## C7H9NO2S (space group P1), at 3 GPa
HSE06+D3 results
longest distance from O to its first shell of neighbours: 1.431 Å
change in volume: -13.87 %

## V2Ir3Zn (space group P4/mmm)
MACE-MPA-0 (machine-learned potential) results
lowest optical phonon at the zone centre (negative if imaginary): 60.09 cm⁻¹

## SiPtGe (space group Pnma)
r²SCAN results
volume: 17.8 Å³ per atom

## Cr3Cu (space group Cmmm)
MS-PBEl results
remark: doubtful: it includes the strain energy of another functional's geometry
energy of formation: 0.27 eV per atom

## Li2CdGeSe2Te2 (space group Aem2)
r²SCAN results
volume: 28.2 Å³ per atom

## Sc7AlN8 (space group Imm2), at a pressure of 8 GPa
GGA-PBEsol results
hole mass (harmonic mean over directions): 0.351 m_e

## Ti2Sn3S6Se4 (space group P3m1)
HSE06+D3(BJ) results
theoretical band gap: 0.82 eV

## Co2CuSn (space group Fm-3m)
PBEsol+SOC results
density of states within about 0.2 eV of the Fermi level: 0.869 states/eV per atom
mean Fermi velocity: 2.442 10⁵ m/s

## BaSrNi2Zn2Ge4 (space group C222), at a pressure of 8 GPa
r²SCAN results
volume: 17.8 Å³ per atom

## LaPd4Ga (space group Cmmm)
PET-OMat-S (machine-learned potential) results
bulk modulus: 120 GPa

## Ag3Sn5 (space group Cm)
GGA-PBEsol results
theoretical band gap: 0.00 eV

## MgTe (space group F-43m)
r²SCAN results
lattice constant a: 6.460 Å
density: 3.742 g/cm³
mean distance to the nearest neighbour: 2.797 Å
shortest distance from Te to its first shell of neighbours: 2.797 Å
longest distance from Te to its first shell of neighbours: 2.797 Å
measured: a = 6.42 Å (zincblende); MgTe (wurtzite, P63mc): density 3.85 g/cm³

## HfAgCuAl (space group F-43m)
GGA-PBEsol results
elastic constant C44: 60.76 GPa
Poisson's ratio (Hill average): 0.381
longitudinal speed of sound in a polycrystal: 4.387 km/s
transverse speed of sound in a polycrystal: 1.925 km/s
elastic Debye temperature: 257.2 K

## Mg3MoO6 (space group C2/m)
r²SCAN results
mean electron mass: 1.31 electron masses

## CdSe (space group P63/mmc)
DFT-LDA results
density of states within about 0.2 eV of the Fermi level: 0.079 states/eV per atom

## AgSbS2 (space group Pnma), at a pressure of 3 GPa
HSE results
theoretical band gap: 2.11 eV
measured: AgSbS2 (miargyrite, monoclinic, Cc) at ambient pressure: band gap 1.72 eV (powder, diffuse reflectance spectroscopy)